Simulation summary

formula  space group  case  experiment  functional  result
trigonal NiCuSb₂  P-3m1  biaxially strained by +1% in the (11-20) plane  -  HSE06  density of states within about 0.2 eV of the Fermi level 0.277 states/eV per atom; mean Fermi velocity 9.412 10⁵ m/s; energy relative to the unstrained cell 1.685 meV/atom; mean in-plane stress, positive in tension 1.417 GPa
GaAlN2  Cm  +0.75% uniaxial strain along [100]  Al0.5Ga0.5N (alloy, P63mc): electronic permittivity 4.4 (film, in the basal plane, infrared ellipsometry)  PBEsol  lowest optical phonon at the zone centre (negative if imaginary) 151.7 cm⁻¹; mean electronic relative permittivity 5.185; long-wavelength refractive index (mean over directions) 2.277
MgBeZnSe3  P3m1  -  -  PBEsol  hole mass (harmonic mean over directions) 0.334 m_e; shear modulus (Hill average) 24.04 GPa; Young's modulus (Hill average) 63.71 GPa; elastic constant C11 96.30 GPa; elastic constant C12 40.25 GPa
rhombohedral As₂SSe₂  R-3m  biaxially strained by +3% in the (0001) plane  -  B1WC  calculated smallest direct gap 0.724 eV